DFT results

Crystal	Space group	System	experiment	Theory	Remark	Average volume per atom [A^3/atom]
ZrTi$_3$Si$_4$	Cm, #8	uniaxial strain ∥ [100]: -1%	-	MACE-MPA-0 (machine-learned potential)	-	15.6
Al$_4$P$_2$AsSb	P3m1, #156	-	-	DFT-LDA	-	22.8
Au$_2$ZnSiS$_2$Te$_2$	C2, #5	-	-	TM	doubtful: the cell isn't fully relaxed	25.7
Ta$_2$CrRu	Fm$\bar{3}$m, #225	-	-	LAK	-	15.8
molybdenum tribromide	R$\bar{3}$c, #167	-	MoBr3 (Pmmn): volume = 28.53 Å³/atom (diffraction)	r2SCAN meta-GGA	not the ground state	27.1
Cu$_2$SOH$_2$	Pmn2$_1$, #31	-	-	DFT (PBEsol)	-	13.0
In3AlAs3P	R3m	-	-	GFN1-xTB (tight binding)	-	25.4
BeCd$_6$SeTe$_6$	R3m, #160	-	-	HSE06 hybrid DFT	-	32.7
HgZnS$_2$	Cm, #8	-	-	r2SCAN+rVV10	-	22.2
WC-type zirconium monotelluride	-	ε$_{biax}$ = +2.4% in the (10$\bar{1}$0) plane	unstrained ZrTe (P-6m2): volume = 23.68 Å³/atom (diffraction)	mBEEF	-	24.2
Nb$_4$Se$_3$S	P$\bar{6}$m2, #187	pressurized to 15 GPa	-	DFT (PBEsol)	-	15.6
SrZn$_2$AlSi	I4mm, #107	-	-	r2SCAN meta-GGA	-	19.8
LiAgSc$_2$Se$_3$Te	P1, #1	-	-	PET-MAD-S 1.6 (machine-learned potential)	-	28.6
HfTaC$_2$	Pmmn, #59	-	-	PET-OMAD-S (machine-learned potential)	-	11.5
MgTiNiCu	F$\bar{4}$3m, #216	-	-	r2SCAN meta-GGA	-	13.8
CaSb$_2$S$_3$O	Cm, #8	-	-	SevenNet-0 (machine-learned potential)	-	25.3
V$_6$PtZn	Pm$\bar{3}$, #200	-	-	MS-PBEl	-	13.5
Sc2AuIn	P4/mmm	at 2 GPa	-	DFT (PBEsol)	-	19.9
MgCdSn$_2$O$_6$	Pm, #6	-	-	DFT (PBEsol)	-	14.1
MgZn$_2$SeTe$_2$	P3m1, #156	-	-	DFT (PBEsol)	-	27.5
In$_5$P$_4$Sb	I$\bar{4}$m2, #119	ε$_{biax}$ = -3% in the (001) plane	-	DFT (PBEsol)	-	26.3
Mo$_4$Ru$_3$Al	P4/mmm, #123	-	-	PET-OMAD-S (machine-learned potential)	-	14.5
PdNiO$_2$	R$\bar{3}$m, #166	ε$_{biax}$ = -0.5% in the (0001) plane	-	r2SCAN-L	-	10.7
LiCdSb	F-43m	-	-	HSE06 hybrid DFT	-	24.8